Simulation summary

At the LDA level, C7H5N in Pc (remark: doubtful: it includes the strain energy of another functional's geometry) shows a ΔHf of 0.18 eV atom⁻¹.

At the r2SCAN+D3(BJ) level, C6H9FO4 in P212121 (under 4 GPa pressure) shows a cell parameter a of 7.007 angstrom, a b lattice parameter of 7.761 angstrom, a c of 10.74 angstrom, a ρ_calc of 1.867 g/cc, a ⟨dNN⟩ of 1.125 angstrom and a d_min(H–first shell) of 0.983 angstrom. Experimentally, C6H9FO4 (P212121) has a = 7.357, b = 8.286, c = 11.789 Å (150 K, diffraction, on the paper's own axes).

According to r2SCAN, BiIn2Ni3 in P63/mmc has a ρ_calc of 9.529 g/cc, a ⟨dNN⟩ of 2.663 angstrom, a cell parameter a of 5.319 angstrom and a c of 8.745 angstrom.

According to RPA@r2SCAN, NiCr3 in Cmmm has a ΔHf of 0.04 eV atom⁻¹.

According to PBEsol+DMFT, NiAg2Ir in I4/mmm (constrained to the IrCo2Ni lattice) has a largest long-lived d-shell local moment in the paramagnetic state of 0.161 μ_B, a maximum equal-time d-shell moment of 0.964 μ_B and a quasiparticle mass enhancement of 1.220.

According to PBEsol, Zr2N2O in C2/m (ε_biax = +3% in the (100) plane) has a calculated band gap of 1.55 eV.

According to GAM, CdSn4Se2Te3 in R3m (remark: doubtful: it relaxed to a cell whose proportions differ from the given one's by over 8%) has a calculated direct band gap of 0.647 eV.

According to r2SCAN, NpCl3 in P63/m has a calculated band gap of 1.34 eV.

According to PBEsol, MnTi7Ta4Hf4 in P-43m has an atomic volume of 17.5 Å^3/atom.

At the SevenNet-l3i5 (machine-learned potential) level, Ru6Mo in C2/m (biaxially strained by -2.4% in the (001) plane, cell otherwise fixed) shows an energy relative to the unstrained structure of 39.61 meV/atom and a mean in-plane stress σ∥ (positive = tensile) of -20.19 GPa.

According to MACE-MPA-0 (machine-learned potential), Sn2Pb4SeTe5 in P3m1 has a shear modulus (VRH average) of 18.83 GPa, a VRH Young's modulus of 48.15 GPa, a C11 of 61.97 GPa, a C12 of 21.25 GPa, a C13 of 27.47 GPa and a C33 of 50.45 GPa.

At the SevenNet-l3i5 (machine-learned potential) level, Ga2LaSb in P4/mmm shows a ΔHf of -0.60 eV atom⁻¹.

According to PBEsol, Cu4ScCa2Ge3 in P-4m2 has a ΔHf of -0.41 eV atom⁻¹.

At the r2SCAN level, naldrettite (Pd2Sb) shows a Debye temperature from elastic constants of 255.3 K.

At the LDA level, RbCs3O2 in P-4m2 (remark: without LO-TO splitting) shows a maximum zone-center phonon frequency (no LO-TO splitting) of 286 cm-1.

At the r2SCAN+rVV10 level, Xe in R-3m (under 4 GPa pressure) shows an atomic volume of 41.5 Å^3/atom.